First-principles data

According to r²SCAN, B6Be8Os3 (space group Cm, No. 8) has a cell volume per atom of 8 Å3/atom.
According to r²SCAN, ScSe2Tl (space group P63/mmc, No. 194) has a cell volume per atom of 26 Å3/atom.
According to HSE06, BBiO3 (space group P213, No. 198) has a cell volume per atom of 25 Å3/atom. Experiment gives BBiO3 (P21/c) a volume of 13.07 Å³/atom (diffraction).
At the r²SCAN level, IrS6Ta3 (space group P6322, No. 182) shows a cell volume per atom of 17 Å3/atom.
At the r²SCAN level, BF7Pd (space group P3m1, No. 156) shows a cell volume per atom of 13 Å3/atom.
At the r²SCAN+rVV10 level, BrCl2OP (space group Pnma, No. 62) shows a cell volume per atom of 25 Å3/atom.
According to r²SCAN, Na5S4Sb (space group Cmc21, No. 36) has a cell volume per atom of 26 Å3/atom.
At the r²SCAN level, FeSb5Zr3 (space group P-62m, No. 189) shows a cell volume per atom of 23 Å3/atom.
At the r²SCAN+rVV10 level, Br2Ca5S4 (space group P-3m1, No. 164) shows a cell volume per atom of 25 Å3/atom.
At the r²SCAN+U level, FeO2Rb (space group R-3m, No. 166) shows a cell volume per atom of 14 Å3/atom. Experiment gives FeO2Rb (Pbca) a volume of 16.86 Å³/atom (298 K, diffraction).
According to r²SCAN, Eu2Ga3Ge (space group P6/mmm, No. 191) has a cell volume per atom of 23 Å3/atom.
At the PBE level, GeNiSc2 (space group P21/m, No. 11) shows a cell volume per atom of 18 Å3/atom.
At the HSE06 level, chalcopyrite GeN2Zn shows a cell volume per atom of 11 Å3/atom. As measured, GeN2Zn (Pna21) has a volume of 11.40 Å³/atom (diffraction).
At the PBE level, Ni3S2Sn2 (space group R-3m, No. 166) shows a cell volume per atom of 17 Å3/atom. Experiment gives Ni3S2Sn2 (R-3m) a volume of 16.25 Å³/atom (diffraction).
At the r²SCAN+rVV10 level, LiRbS (space group P4/nmm, No. 129) shows a cell volume per atom of 23 Å3/atom. Measurements on it find a volume of 23.67 Å³/atom (diffraction).
According to r²SCAN, BaF6OV2 (space group Cc, No. 9) has a cell volume per atom of 13 Å3/atom.